1. Hf2ZrVN4 (space group Cmmm, no. 65): PET-OMat-S (machine-learned potential) G_H 130.8 GPa, VRH Young's modulus 333.9 GPa, Poisson's ratio from the Hill-averaged bulk and shear moduli 0.277, polycrystalline longitudinal sound velocity 6.409 km/s, v_t (polycrystal) 3.560 km/s, Debye temperature derived from elastic moduli 528.1 K
2. InGa6As7 (space group R3m, no. 160): GGA-PBEsol (remark: doubtful: the gap is so narrow that the bands may be crossed or inverted) theoretical direct band gap 0.100 eV
3. Hf2CB (space group R-3m, no. 166): GGA-PBE heat of formation -0.72 eV atom⁻¹
4. Sn2CGe (space group P3m1, no. 156): PET-OMat-S (machine-learned potential) B_0 62 GPa
5. Al3As2Sb (space group P3m1, no. 156), biaxially strained by +0.5% in the (0001) plane: r²SCAN wavenumber of the lowest-lying optical phonon at the Brillouin zone centre (negative if imaginary) 39.83 1/cm
6. SrCaTiMnO6 (space group Pmmm, no. 47): PBE+U magnetic moment 0.30 μB/atom
7. HfMoN2 (space group P-6m2, no. 187): RPBE average volume per atom 11.0 Å^3/atom
8. MgZn4S4Se (space group R3m, no. 160), uniaxially strained by +1.5% along [1-100]: PET-MAD-S 1.6 (machine-learned potential) average volume per atom 20.9 Å^3/atom
9. TaSi5C6 (space group P3m1): DFT-LDA mean density of states in a window of roughly ±0.4 eV centred on E_F 0.190 states/eV per atom
10. AuCu9Ga2 (space group P3m1, no. 156): SevenNet-l3i5 (machine-learned potential) G_H 28.93 GPa, VRH Young's modulus 80.74 GPa, elastic tensor component C11 170.7 GPa, elastic tensor component C12 123.2 GPa, elastic tensor component C13 95.47 GPa, elastic tensor component C33 188.8 GPa
11. InI (space group Cmcm), +1.6% uniaxial strain along [010]: HSE06@PBE theoretical band-gap energy 1.72 eV
12. Ge3C (space group P3m1, no. 156), with the lattice vectors of Si3C: r²SCAN+rVV10 theoretical band-gap energy 0.00 eV
13. In5Al2P2As5 (space group R3m, no. 160), uniaxially strained by -1% along [0001]: MACE-MPA-0 (machine-learned potential) strain energy 0.792 meV atom⁻¹, uniaxial stress (+ tensile, − compressive) -0.944 GPa
14. YScInN3 (space group P3m1, no. 156): GGA-PBEsol theoretical band-gap energy 1.10 eV
15. rhombohedral ScF3 (space group R-3c, no. 167): GGA-PBE theoretical band-gap energy 6.10 eV
16. AuZn3 (space group R-3m, no. 166): SCAN (remark: doubtful) Fermi-surface average of v_F 11.30 10⁵ m/s
17. Fe4Co3Ni (space group Cmmm): WC magnetic moment 2.07 μB/atom
18. PbZnSeTe (space group R3m, no. 160): HSE06@PBE theoretical band-gap energy 1.15 eV
19. MgCdAl4O8 (space group F-43m, no. 216): GGA-PBE (remark: doubtful: it includes the strain energy of another functional's geometry) heat of formation -2.64 eV atom⁻¹
20. GaBP2 (space group P3m1), +1% uniaxial strain along [0001]: GGA-PBE strain energy 1.360 meV atom⁻¹, uniaxial stress (+ tensile, − compressive) 2.744 GPa
21. PdAu3In (space group P3m1): rev-vdW-DF2 mean density of states in a window of roughly ±0.2 eV centred on E_F 0.364 states/eV per atom
22. β-MoGe2, under +2.4% shear between [100] and [001]: DFT-LDA mean density of states in a window of roughly ±0.2 eV centred on E_F 0.258 states/eV per atom, Fermi-surface average of v_F 3.963 10⁵ m/s
23. B1 AlAs: r²SCAN mean density of states in a window of roughly ±0.2 eV centred on E_F 0.356 states/eV per atom, Fermi-surface average of v_F 7.247 10⁵ m/s
24. BaPbPI (space group Pmm2, no. 25): AM05 wavenumber of the lowest-lying optical phonon at the Brillouin zone centre (negative if imaginary) -32.64 1/cm
25. InSb (space group Pmmn), -2% uniaxial strain along [010]: rSCAN mean density of states in a window of roughly ±0.2 eV centred on E_F 0.406 states/eV per atom, Fermi-surface average of v_F 11.18 10⁵ m/s
26. rutile-type ZrO2 (space group P42/mnm, no. 136), biaxially strained by -1.5% in the (001) plane: rigid-ion Morse (force field) strain energy 8.187 meV atom⁻¹, mean in-plane normal stress in the tension-positive convention -6.940 GPa
27. ZnSO4 (space group F-43m, no. 216), external pressure of 3 GPa: GGA-PBEsol lattice parameter a 7.697 angstrom, ρ 2.352 g/cm^3, mean nearest-neighbour distance 1.529 angstrom, shortest O–neighbor distance in the first coordination shell 1.460 angstrom, largest O–ligand distance in the first coordination shell 1.460 angstrom, volume change -3.468 % [experiment: ZnSO4 (orthorhombic, Pnma) at ambient pressure: density 3.8 g/cm³ (298 K)]
28. TiMo3Se3Te5 (space group P3m1), -1.5% biaxial strain in the (0001) plane: rev-vdW-DF2 strain along the (0001) plane normal 0.936 %
29. WN2 (space group Fd-3m, no. 227): GGA-PBE theoretical direct band gap 0.711 eV
30. tetragonal CaTiO3, biaxially strained by -2.4% in the (001) plane: GGA-PBEsol strain energy 14.05 meV atom⁻¹, mean in-plane normal stress in the tension-positive convention -8.619 GPa
31. AgLuS2 (space group R-3m, no. 166): vdW-DF (remark: doubtful) hole effective mass (harmonic mean over directions) 0.634 m₀
32. 2H-Ag, biaxially strained by -3.6% in the (0001) plane: r²SCAN average volume per atom 16.6 Å^3/atom [experiment: unstrained Ag (P63/mmc): volume 17.81 Å³/atom (diffraction)]